DFT results

- (010)-oriented Ca$_{7}$Pb$_{3}$O$_{2}$ surface in Cmmm: DFT-r2SCAN E$_{ad}$ (intact NH$_{3}$, r2SCAN) -0.84 eV
- (010)-oriented Sb$_{3}$AsS$_{6}$ surface in Pmc2$_{1}$: band alignment in G0W0 (on r2SCAN's bands) (remark: a learned potential puts a cut that couldn't be used 0.07 J/m² lower) quasiparticle ionisation energy (IE) from G_0W_0 7.03 eV, EA (G0W0, most stable surface) 5.54 eV
- LiAl$_{31}$ in Pm$\bar{3}$m, dilute limit of Li doping: DFT-r2SCAN dissolution energy of the dopant -0.23 eV, enthalpy of solution of the dopant at saturation 0.16 eV, volume change per dopant atom 0.2 Å^3, vacancy–solute binding energy E$_{b}$ -0.08 eV
- YGG (Y$_{3}$Ga$_{5}$O$_{12}$): DFT-HSE06 E$_{f}$ -2.7 eV/atom
- wurtzite-derived orthorhombic ZnSnN$_{2}$ in Pna2$_{1}$: HSEsol computed minimum direct band gap 1.43 eV, computed E$_{g}$ (with SOC) 1.43 eV, mass per unit volume 6.71 g/cc, energy above the convex hull of competing phases -63 meV/atom
- HfCuGe in P-62m, (11-21) surface: learned potential, on a structure that it relaxed and DFT didn't CO adsorption energy from a machine learning potential (structure relaxed with that potential, not DFT) -1.89 eV
- Zr$_{2}$Ge in P$\bar{6}$2m: DFT-r2SCAN lowest antisite pair formation energy 3.91 eV
- La$_{8}$Cu$_{7}$MnO$_{24}$ in Pm$\bar{3}$m: r2SCAN+U mass per unit volume 7.26 g/cc, energy above the convex hull of competing phases 42 meV/atom, D(E$_{F}$) 0.04 per eV per atom
- NiSbSe in P2$_{1}$3: DFT-r2SCAN atomic volume 19 Å3/atom; vs lab value: volume 18.79 Å³/atom (diffraction)
- ordered MgSe$_{0.75}$S$_{0.25}$ in R3m, $\mathrm{Ge_{i}}$: r2SCAN+rVV10, against HSE06's band edges E$_{C}$ − E$_{D}$ 1.50 eV, acceptor level position above E$_{v}$ 3.14 eV, trap depth of the deepest defect level, relative to the nearest band edge 1.78 eV
- MgBe$_{2}$P$_{2}$ in P$\bar{3}$m1: DFT-HSE06 computed minimum direct band gap 3.50 eV
- BaMgO$_{2}$ in R$\bar{3}$m: a fit to the RPA's screening (on r2SCAN's bands) inverse screening length 1.38 Å⁻¹